First-principles data

Hf3C2Sb (space group P63/mmc)
functional: BEEF-vdW
average volume per atom: 16 Å^3/atom

MgGa$_{6}$Al (space group P4/mmm, No. 123)
functional: OFR2
remark: doubtful: it includes the strain energy of another functional's geometry
E$_{f}$: 0.0 eV per atom

Ta4Nb7 (space group P-1)
functional: PET-MAD-S 1.6 (machine-learned potential)
average volume per atom: 18 Å^3/atom

Na2MnF6 (space group P-31m), spins alternating (11-20) planes
functional: hybrid DFT (HSE06)
highest spin magnetic moment among all atomic sites: 2.662 μ_B
E − E$_{FM}$ (FM-initialized reference): -0.02 meV per Mn atom

Ti5Co7 (space group P-3m1)
functional: EAM (force field)
bulk modulus: 147 GPa

FeSi-type RhSn
functional: DFT (r2SCAN)
electronic DOS in a window of about ±0.2 eV centered on the Fermi energy: 0.264 states/eV per atom

FeSi-type CoGe
functional: DFT (r2SCAN)
a-axis lattice constant: 4.579 Å
crystal density: 9.104 g/cm³
avg. NN distance r$_{NN}$: 2.356 Å
minimum first-shell coordination distance d$_{min}$ of Co: 2.356 Å
maximum distance from Co to its first-shell neighbors: 2.808 Å
measured: a = 4.631 Å (cubic B20 (FeSi type), powder, earlier published value); CoGe (Ni3Sn4 type, C2/m): density 8.24 g/cm³ (pycnometric)

Ti$_{2}$VSe$_{6}$ (space group C2/m, No. 12), constrained to the Mo$_{2}$VSe$_{6}$ lattice
functional: r²SCAN+rVV10
remark: doubtful: a missing or small moment may come from starting with too little spin, or none
electronic DOS in a window of about ±0.2 eV centered on the Fermi energy: 0.570 states/eV per atom

Ag$_{2}$InSn (space group P2$_{1}$/m, No. 11)
functional: hybrid DFT (HSE06)
remark: doubtful: it relaxed to a cell whose proportions differ from the given one's by over 8%
average volume per atom: 22 Å^3/atom

NbFeIrNi (space group Pmmm, No. 47), parallel spin alignment
functional: MS0
average volume per atom: 13 Å^3/atom

CaCuZn$_{2}$Se$_{4}$ (space group I$\bar{4}$2m, No. 121)
functional: DFT (r2SCAN)
remark: doubtful: the average over energy may be far from the value at the Fermi level itself, and can even change the other way
electronic DOS in a window of about ±0.2 eV centered on the Fermi energy: 0.967 states/eV per atom

K$_{2}$N$_{2}$Cl (space group C2/m, No. 12), under uniaxial strain of +2.25% in the [100] direction, other dimensions fixed
functional: DFT (PBEsol)
electronic DOS in a window of about ±0.2 eV centered on the Fermi energy: 0.551 states/eV per atom
strain energy: 1.128 meV atom⁻¹
uniaxial stress σ (positive in tension): 0.793 GPa

Zn$_{2}$AuAl (space group P4/mmm, No. 123)
functional: MS1
E$_{f}$: -0.1 eV per atom

B$_{4}$N$_{3}$P (space group Amm2, No. 38)
functional: DFT (PBEsol)
calculated minimum vertical band gap: 0.246 eV

tetragonal BaWO$_{4}$, under biaxial strain of +2% in the (100) plane
functional: hybrid DFT (HSE06)
calculated VBM–CBM gap: 6.3 eV

tetragonal CHN (space group I4mm)
functional: rVV10
average volume per atom: 12 Å^3/atom